DFT results

crystal  space group  system  measured  method  remark  result
monoclinic HfSSe  P21/m, #11  -  -  DFT-PBE  -  computed band gap E_g 0.5 eV
monoclinic Fe3CoPdNi  Cm, #8  +1.2% uniaxial strain parallel to [001]  -  DFT-PBEsol  -  mean atomic volume 12 Å^3/atom
monoclinic YScIn2N4  P2/m, #10  -0.5% uniaxial strain parallel to [100]  -  MACE-MPA-0 (machine-learned potential)  -  mean atomic volume 13 Å^3/atom
trigonal Bi5SbTe6  P3m1, #156  -  -  GFN1-xTB (tight binding)  -  compression modulus 73 GPa
rhombohedral TlGaSeTe  R3m, #160  -  -  PET-OMAD-S+D3(BJ) (machine-learned potential)  -  compression modulus 37 GPa
monoclinic GaAl3NSb3  Cm, #8  -  -  PET-MAD-S 1.6 (machine-learned potential)  -  lowest optical phonon frequency at Γ (imaginary shown as negative) -118.8 cm-1
orthorhombic SnTiN2Cl2  Pmm2, #25  -  -  WC  doubtful  reciprocal of the direction-averaged inverse hole effective mass 0.577 mₑ
orthorhombic Ga2SeS  Pmn21, #31  -  -  DFT-PBE  -  formation enthalpy -0.5 eV per atom
zinc-blende AlP  F-43m  -  -  PBE+D3  -  average electron effective mass 0.32 mₑ
Mg5ZnSe6  R3  -  -  r2SCAN+D4  -  reciprocal of the direction-averaged inverse hole effective mass 0.565 mₑ
monoclinic Sn7Si  Cm, #8  -  -  MACE-MPA-0 (machine-learned potential)  -  mean atomic volume 33 Å^3/atom
hexagonal RbSr2AsBr2  P-6m2, #187  -  -  DFT-r2SCAN  doubtful  average electronic part of the relative permittivity 4.297; direction-averaged n(0) 2.073
monoclinic Pt2Co2GeSi3  Pm, #6  +2.4% biaxial strain in (001), no Poisson relaxation  -  DFT-PBEsol  -  mean nearest-neighbour distance 2.377 Å; shortest center-to-vertex distance in the Co coordination polyhedron 2.351 Å; longest Co–neighbour distance in the first coordination sphere 2.982 Å
hexagonal HfVS4  P-6m2, #187  spin-polarized, FM  -  DFT (LDA)  doubtful: it includes the strain energy of another functional's geometry  formation enthalpy -1.2 eV per atom
trigonal Ag2Co7Sn3  P3m1, #156  -  -  MACE-MPA-0 (machine-learned potential)  -  compression modulus 110 GPa
hexagonal ScGaO3  P63/mmc, #194  -  -  SevenNet-l3i5 (machine-learned potential)  -  mean atomic volume 11 Å^3/atom
trigonal K3AgCr2O8  P-3m1, #164  -  -  DFT-PBE  doubtful  reciprocal of the direction-averaged inverse hole effective mass 5.284 mₑ
tetragonal BaMnSb2  I4/mmm, #139  -0.75% uniaxial strain parallel to [110]  unstrained BaMnSb2 (I4/mmm): volume 31.22 Å³/atom (diffraction)  DFT-PBEsol  -  mean atomic volume 29 Å^3/atom
Ga2Al2PSb3  Pm  +1.5% biaxial strain in the (001) plane  -  PBE+D3  -  energy relative to the unstrained structure 4.249 meV per atom; average of the two in-plane principal stresses (tension taken as positive) 1.673 GPa
B2 TiRu  -  +0.8% biaxial strain parallel to (110)  -  DFT-PBEsol  -  lowest optical phonon frequency at Γ (imaginary shown as negative) 221.2 cm-1
D022 VNi3  I4/mmm  -  volume 11.31 Å³/atom (diffraction)  MACE-MPA-0 (machine-learned potential)  -  mean atomic volume 11 Å^3/atom
trigonal Ga4Te2SeS  P3m1, #156  P3m1 ordered phase, 0% dissimilar pairs  -  HSEsol  doubtful: it includes the strain energy of another functional's geometry  E − E(P3m1 order, 25% unlike pairs) -0.013 meV per atom
Ga2AlPAs2  Imm2  +2.4% uniaxial strain along [001]  -  GW (G0W0 from PBE)  -  computed direct band gap 1.784 eV
hexagonal TaAs2  P6222, #180  -  -  LDA (VWN)  -  near-Fermi-level density of states (DOS, window half-width ≈ 0.2 eV) 0.537 states/eV per atom
orthorhombic ZrHfSiGe  Pmm2, #25  -  -  PET-MAD-S 1.6 (machine-learned potential)  -  formation enthalpy -0.5 eV per atom
monoclinic SnSi5C6  Cm, #8  +1.2% biaxial strain parallel to (001)  -  DFT-PBEsol  -  reciprocal of the direction-averaged inverse hole effective mass 0.533 mₑ; energy relative to the unstrained structure 4.011 meV per atom; average of the two in-plane principal stresses (tension taken as positive) 4.699 GPa
cristobalite-like BPO4  -  -1.5% uniaxial strain parallel to [110]  -  DFT-r2SCAN  -  ε(0) 5
cubic InAs  F-43m, #216  applied [001]–[110] shear of +6.75%  -  DFT-PBEsol  -  mean nearest-neighbour distance 2.613 Å; shortest center-to-vertex distance in the In coordination polyhedron 2.613 Å; longest In–neighbour distance in the first coordination sphere 2.668 Å
cubic ZrOs  Pm-3m, #221  -  a = 3.263 Å (diffraction)  DFT-PBEsol  -  theoretical density 13.65 g/cm^3; mean nearest-neighbour distance 2.812 Å; lattice constant a 3.247 Å; mean distance d_avg of the 8 nearest atoms from the Os site 2.812 Å
trigonal Ge5Si  P3m1, #156  -  -  GW (G0W0 from PBEsol)  -  computed band gap E_g 0.7 eV
monoclinic RhPtCo3Al10  Pm, #6  +1.5% biaxial strain parallel to (001)  -  PET-OMAD-S (machine-learned potential)  -  mean atomic volume 16 Å^3/atom
MnAuNiIn  F-43m  +1.12% shear strain between [110] and [001]  -  vdW-DF  -  near-Fermi-level density of states (DOS, window half-width ≈ 0.2 eV) 0.570 states/eV per atom; Fermi-surface average of v_F 5.742 10⁵ m/s; spin polarization near E_F -31.27 %; largest on-site spin moment 3.694 μ_B